Calculated properties

r²SCAN run on K4ZnP2 (R-3m) finished: density = 1.97 g/cm³, energy above competing phases = -75 meV/atom, cohesive energy = 2.19 eV/atom
r²SCAN+rVV10 run on WSi2P4 (P63/mmc) finished: density = 4.63 g/cm³, energy above competing phases = -18 meV/atom, cohesive energy = 4.90 eV/atom
r²SCAN+rVV10 run on CdBiSe2Cl (C2/m, No. 12) finished: density = 6.51 g/cm³, energy above competing phases = 15 meV/atom, cohesive energy = 2.90 eV/atom
r²SCAN run on Sn2ZnIr2Ti2 (R3m, No. 160) finished: volume = 17 Å³/atom
r²SCAN run on BaCaTi2O6 (Pmc21) finished: static dielectric constant = 133
r²SCAN run on LiMoAsO6 (R3) finished: volume = 10 Å³/atom; vs experiment: LiMoAsO6 (Pna21): volume 11.39 Å³/atom (diffraction)
GGA-PBE run on TcScB2 (Amm2, No. 38) finished: formation energy = -0.7 eV/atom
GGA-PBEsol run on ZnTb (Pm-3m, No. 221) finished: mean linear thermal expansion at 300 K in the full quasi-harmonic approximation by PBEsol = 13.1 10⁻⁶/K, absolute value of the change of pressure for each kelvin at fixed volume and 300 K by PBEsol = 2.40 MPa/K
r²SCAN with the coupling to phonons run on GaTc3Th2 (Cmcm, No. 63) finished: Sommerfeld coefficient γ in r2SCAN = 25.48 mJ/(mol K²)
r²SCAN+rVV10 run on Na10Ba2O7 (P-3m1) finished: density = 3.54 g/cm³, energy above competing phases = 2 meV/atom, cohesive energy = 3.57 eV/atom
r²SCAN run on TlBO3 (R-3c) finished: formation energy = -1.7 eV/atom
DD-r²SCANH with spin-orbit coupling run on BiLiO2 (Pccm, No. 49) finished: calculated band gap = 3.7 eV
r²SCAN+rVV10 run on Ag2TeS3 (Cc) finished: net magnetic moment = 0.0 μB/atom
GGA-PBEsol run on YBC (Cmcm, No. 63) finished: phonon-limited resistivity at 300 K = 24 μΩ cm
r²SCAN run on AlMg2Si3 (P4/mmm, No. 123) finished: calculated band gap = 0.0 eV
r²SCAN run on Na3HTe (Pm-3m) finished: density-of-states mass of the electrons = 1.20 mₑ, electron mass in the lightest direction = 0.39 mₑ, electron mass in the heaviest direction = 0.39 mₑ, electrons' distance to the next band at their edge = 1.94 eV, density-of-states mass of the holes = 3.47 mₑ, hole mass in the lightest direction = 0.86 mₑ
GGA-PBEsol run on PbThTe (P4/nmm) finished: phonon-limited resistivity at 300 K = 12 μΩ cm
RPBE run on Ga3Ca (Pm-3m, No. 221), compare: mixture finished: volume in RPBE = 21.48 Å³ per atom, formation energy in RPBE = -0.282 eV per atom
r²SCAN run on Ba2PbMoO6 (R3) finished: net magnetic moment = 0.0 μB/atom
r²SCAN, from the optical spectrum run on PtMg2Si (P63/mmc, No. 194) finished: plasma energy of the free electrons = 4.62 eV
r²SCAN+rVV10 run on CaNH (I4mm, No. 107) finished: density = 2.64 g/cm³, energy above competing phases = 46 meV/atom, cohesive energy = 4.05 eV/atom
an independent-particle absorption spectrum (r²SCAN+D4, shifted to HSE06's gap) run on 2H-MoTe2 (remark: by direct transitions alone, 0.18 eV above the indirect gap) finished: photon energy at which absorption reaches 1 per μm = 1.40 eV
r²SCAN run on Cu5CsS3 (Pmma, No. 51) finished: calculated band gap = 0.6 eV; vs experiment: band gap 1.41 eV (UV-vis diffuse reflectance)
rev-vdW-DF2 run on ZrNI (R-3m, No. 166) finished: density = 6.12 g/cm³, energy above competing phases = -115 meV/atom; vs experiment: ZrNI (FeOCl type, Pmmn): density 5.31 g/cm³ (X-ray density, X-ray powder diffraction)
r²SCAN run on Ca2PI (R-3m, No. 166) finished: density = 3.32 g/cm³, energy above competing phases = -61 meV/atom, cohesive energy = 3.84 eV/atom
r²SCAN run on Mg3As2 (R-3c, No. 167) finished: density = 3.28 g/cm³, cohesive energy = 2.90 eV/atom; vs experiment: Mg3As2 (cubic, Ia-3): density 3.148 g/cm³ (298 K)
r²SCAN run on NbAu3Te4 (P-43m, No. 215) finished: formation energy = -0.3 eV/atom
HSE run on CuNaS (P63/mmc, No. 194) finished: calculated least direct gap = 1.59 eV
r²SCAN run on ZnF2 (Fd-3m) finished: formation energy = -2.4 eV/atom; vs experiment: ZnF2 (P42/mnm): formation enthalpy -764.4 kJ/mol, or -2.641 eV/atom (298 K, fluorine bomb calorimetry)
r²SCAN run on Pd4Mg2Ca (I4/mmm, No. 139) finished: formation energy = -0.6 eV/atom
HSE run on MoBTe3 (P-3m1, No. 164) finished: calculated least direct gap = 1.42 eV
an independent-particle absorption spectrum (r²SCAN, shifted to G0W0's gap) run on Ra2TiSnO6 (Fm-3m) (remark: by direct transitions alone, 0.27 eV above the indirect gap) finished: photon energy at which absorption reaches 1 per μm = 4.79 eV